{"formula": "PNO2F6", "sg": "C2/m, #12", "case": "+2% biaxial strain in the (001) plane", "xc": "rev-vdW-DF2", "theoretical band gap [eV]": 3.20}
{"formula": "VSTe", "sg": "P2/m, #10", "xc": "HSE06", "theoretical band gap [eV]": 0.00}
{"formula": "ScTaCoSi2", "sg": "C2/m", "xc": "TPSS", "theoretical band gap [eV]": 0.00}
{"formula": "AuRb2K3O2Te", "sg": "P-4m2, #115", "xc": "r2SCAN", "theoretical band gap [eV]": 1.50}
{"formula": "Ga4PbBaO8", "sg": "Pm, #6", "xc": "r2SCAN", "theoretical band gap [eV]": 3.86}
{"formula": "WSSe", "sg": "P3m1", "case": "+0.75% biaxial strain in the (0001) plane", "xc": "HSE06+D3", "theoretical band gap [eV]": 0.98, "experiment": "WSSe (R3m): optical gap = 1.77 eV (film, 1 layer, 295 K, micro-photoluminescence peak)"}
{"formula": "Hg2ZnAu2Y2", "sg": "P1, #1", "xc": "HSE06", "theoretical band gap [eV]": 0.00}
{"formula": "Ni3Mn", "sg": "P63/mmc, #194", "xc": "r²SCAN+SOC", "theoretical band gap [eV]": 0.00, "experiment": "Ni3Mn (ordered fcc, Pm-3m): band gap = 0 eV (metallic, no gap)"}